crystal & space group & system & functional & remark & result & expt. \\
\hline
Co$_{7}$Pt & Fm$\bar{3}$m, No. 225 & (001) plane strained biaxially by +3% & PBEsol+SOC & - & electronic density of states near the Fermi level (within about 0.2 eV) 1.182 states/eV per atom; maximum local spin moment 1.768 μB; magnitude of the largest atomic orbital magnetic moment 0.071 μB & - \\
BaIrO$_{2}$ & Cmcm, No. 63 & (010) plane strained biaxially by +2% & hybrid DFT (HSE06) & - & electronic density of states near the Fermi level (within about 0.2 eV) 0.370 states/eV per atom; strain-induced change in total energy 7.065 meV/atom; average in-plane stress (tensile positive) 3.138 GPa & - \\
ReFe$_{2}$Si$_{3}$ & Cmmm, No. 65 & with the lattice vectors of MnFe$_{2}$Si$_{3}$ & DFT (LDA) & - & electronic density of states near the Fermi level (within about 0.2 eV) 0.945 states/eV per atom; maximum local spin moment 0.000 μB & - \\
IrRhSi2 & P21/m & +1% biaxial strain in the (010) plane, other dimensions held & AM05 & doubtful: the average over energy may be far from the value at the Fermi level itself, and can even change the other way & electronic density of states near the Fermi level (within about 0.2 eV) 0.346 states/eV per atom & - \\
ordered TiFeCoAl$_{0.5}$Ga$_{0.5}$ & P$\bar{4}$m2, No. 115 & - & DFT (PBEsol) & - & electronic density of states near the Fermi level (within about 0.2 eV) 0.155 states/eV per atom; modulus of rigidity (Hill average) 129.7 GPa; Young's modulus (Voigt–Reuss–Hill average) 323.0 GPa; elastic stiffness constant C$_{11}$ 385.9 GPa; elastic stiffness constant C$_{12}$ 119.0 GPa; elastic stiffness constant C$_{13}$ 128.5 GPa & - \\
InGa2 & I4/mmm & +1% uniaxial strain along [100] & DFT (r2SCAN) & doubtful: the k-mesh, or the interpolation on it, may be too coarse & electronic density of states near the Fermi level (within about 0.2 eV) 0.354 states/eV per atom; average Fermi velocity 12.35 10⁵ m/s; strain-induced change in total energy 0.486 meV/atom; tension-positive uniaxial stress 0.677 GPa & - \\
TiSTe & P3m1, No. 156 & +3.6% biaxial (0001) strain at constant perpendicular cell length & rev-vdW-DF2 & - & electronic density of states near the Fermi level (within about 0.2 eV) 0.513 states/eV per atom; strain-induced change in total energy 19.75 meV/atom; average in-plane stress (tensile positive) 3.893 GPa & - \\
Mn$_{3}$Sn & Fm$\bar{3}$m, No. 225 & - & BLYP & not the ground state & electronic density of states near the Fermi level (within about 0.2 eV) 1.308 states/eV per atom; average Fermi velocity 1.544 10⁵ m/s; degree of spin polarisation around E$_{F}$ 17.50 %; maximum local spin moment 2.503 μB & Mn3Sn (hexagonal, AB-stacked breathing kagome, P63/mmc): ordered moment = 3 μB (for Mn, neutron diffraction) \\
TiNb3W3Al & R3 & - & DFT (LDA) & - & electronic density of states near the Fermi level (within about 0.2 eV) 0.663 states/eV per atom & - \\
ReFe & Pmma & - & hybrid DFT (HSE06) & - & electronic density of states near the Fermi level (within about 0.2 eV) 0.632 states/eV per atom; average Fermi velocity 5.358 10⁵ m/s & - \\
Pd$_{6}$AuCu & P4/mmm, No. 123 & +2.4% [001] uniaxial strain & DFT (PBEsol) & - & electronic density of states near the Fermi level (within about 0.2 eV) 1.042 states/eV per atom; strain-induced change in total energy 2.842 meV/atom; tension-positive uniaxial stress 2.643 GPa & - \\
D03 Fe$_{3}$Al & - & +0.75% [110] uniaxial strain & hybrid DFT (HSE06) & - & electronic density of states near the Fermi level (within about 0.2 eV) 0.360 states/eV per atom; degree of spin polarisation around E$_{F}$ -33.55 %; maximum local spin moment 2.898 μB & unstrained Fe3Al (Fm-3m): ordered moment = 1.5 μB (for Fe) \\